Simulation summary

Formula & Symmetry & System & Theory & Remark & Result & experimental value \\
\hline
AgAl$_3$ & C2/m, monoclinic & P$\bar{1}$ before relaxation & WC & - & density of states within about 0.2 eV of the Fermi level 0.365 states/eV per atom & - \\
GaAlNAs & P3m1 & - & WC & - & density of states within about 0.2 eV of the Fermi level 0.094 states/eV per atom & - \\
BaCaPd$_4$Sb$_4$ & I4/mmm, tetragonal & with the lattice vectors of BaCaPd$_4$As$_4$ & vdW-DF-C09 & - & density of states within about 0.2 eV of the Fermi level 0.288 states/eV per atom & - \\
ordered Hf$_{0.5}$Ti$_{0.5}$Si & Pmc2$_1$, orthorhombic & - & GGA-PBEsol & - & density of states within about 0.2 eV of the Fermi level 0.270 states/eV per atom & - \\
RuCu$_3$ & P4/mmm, tetragonal & - & LDA+SOC & - & density of states within about 0.2 eV of the Fermi level 0.795 states/eV per atom; mean Fermi velocity 4.202 10⁵ m/s & - \\
Co & Fm-3m & - & GGA-PBE & - & density of states within about 0.2 eV of the Fermi level 1.139 states/eV per atom; mean Fermi velocity 3.826 10⁵ m/s; spin polarisation near the Fermi level -74.05 %; largest spin moment on one atom 1.727 μB & Co (cubic close-packed (fcc), nanocrystalline, Fm-3m): ordered moment 1.8 μB (film, 21.6 nm, for Co, 300 K, SQUID magnetometry) \\
InGaAsSb & R3m, rhombohedral & with the lattice vectors of InGaPSb & GGA-PBEsol & - & density of states within about 0.2 eV of the Fermi level 0.109 states/eV per atom & - \\
BiAlAg$_{6}$ & Pmm2 & lattice parameters set to Ag$_{6}$InBi values & GGA-PBEsol & - & density of states within about 0.2 eV of the Fermi level 0.319 states/eV per atom & - \\
β′-AgMg & - & with the lattice vectors of AgCd & DFT-LDA & - & density of states within about 0.2 eV of the Fermi level 0.277 states/eV per atom; mean Fermi velocity 12.78 10⁵ m/s & - \\
carborundum (SiC) & P$\bar{6}$m2, hexagonal & - & GGA-PBE & - & density of states within about 0.2 eV of the Fermi level 0.292 states/eV per atom; mean Fermi velocity 10.71 10⁵ m/s; energy relative to the P63mc (form 1) structure 1308 meV/atom & - \\
AuCuSn2 & P-3m1 & -1.2% uniaxial strain along [0001] & GGA-PBE & - & density of states within about 0.2 eV of the Fermi level 0.336 states/eV per atom; mean Fermi velocity 11.30 10⁵ m/s; energy relative to the unstrained cell 1.177 meV/atom; uniaxial stress, positive in tension -1.367 GPa & - \\
Laves phase CsBi2 & Fd-3m & - & GGA-PBE & doubtful & density of states within about 0.2 eV of the Fermi level 0.729 states/eV per atom & - \\
CdIn2SnO6 & P-6m2 & on the lattice of CdIn2GeO6 & optB88-vdW & - & density of states within about 0.2 eV of the Fermi level 0.103 states/eV per atom & - \\
PtAg3 & P2/m & - & GGA-PBE & - & density of states within about 0.2 eV of the Fermi level 0.351 states/eV per atom; mean Fermi velocity 8.124 10⁵ m/s & - \\
awaruite (Ni$_3$Fe) & - & (110) in-plane biaxial strain of +2.4% & GGA-PBE & - & density of states within about 0.2 eV of the Fermi level 0.738 states/eV per atom; mean Fermi velocity 3.222 10⁵ m/s; spin polarisation near the Fermi level -59.36 %; largest spin moment on one atom 2.895 μB & unstrained Ni3Fe (Pm-3m): ordered moment 2.97 μB (for Fe, neutron diffraction) \\
cadmium monoantimonide (CdSb) & Fm$\bar{3}$m, cubic & - & r²SCAN & - & density of states within about 0.2 eV of the Fermi level 0.535 states/eV per atom; mean Fermi velocity 10.51 10⁵ m/s & - \\
barium monogermanide (BaGe) & Cmcm, orthorhombic & - & GGA-PBE & - & density of states within about 0.2 eV of the Fermi level 0.335 states/eV per atom & - \\
PbCr$_2$GeO$_6$ & P4mm, tetragonal & - & r²SCAN & - & density of states within about 0.2 eV of the Fermi level 0.356 states/eV per atom; spin polarisation near the Fermi level 100 %; largest spin moment on one atom 2.292 μB & - \\
CoPd2NiGe4 & Pm & -0.75% uniaxial strain along [001] & AM05 & - & density of states within about 0.2 eV of the Fermi level 0.312 states/eV per atom & - \\
InNbS$_4$ & P$\bar{6}$m2, hexagonal & (0001) in-plane biaxial strain of +0.8% & PBE+D3(BJ) & - & density of states within about 0.2 eV of the Fermi level 1.037 states/eV per atom; energy relative to the unstrained cell 1.296 meV/atom; mean in-plane stress, positive in tension 1.021 GPa & - \\
PbSi$_4$CGe$_4$ & R3m, rhombohedral & at 6 GPa & revTPSS & - & density of states within about 0.2 eV of the Fermi level 0.242 states/eV per atom & - \\
Pt5CoSi2Ge & Pm & - & r²SCAN & - & density of states within about 0.2 eV of the Fermi level 0.309 states/eV per atom; spin polarisation near the Fermi level -47.96 %; largest spin moment on one atom 1.219 μB & - \\
VNbO$_4$ & Cmmm, orthorhombic & - & GGA-PBE & - & density of states within about 0.2 eV of the Fermi level 0.557 states/eV per atom; spin polarisation near the Fermi level 82.29 %; largest spin moment on one atom 1.482 μB & - \\
CuGaSSe & P3m1 & -1.5% uniaxial strain along [0001] & GGA-PBEsol & - & density of states within about 0.2 eV of the Fermi level 0.240 states/eV per atom; mean Fermi velocity 2.462 10⁵ m/s; energy relative to the unstrained cell 1.668 meV/atom; uniaxial stress, positive in tension -1.762 GPa & - \\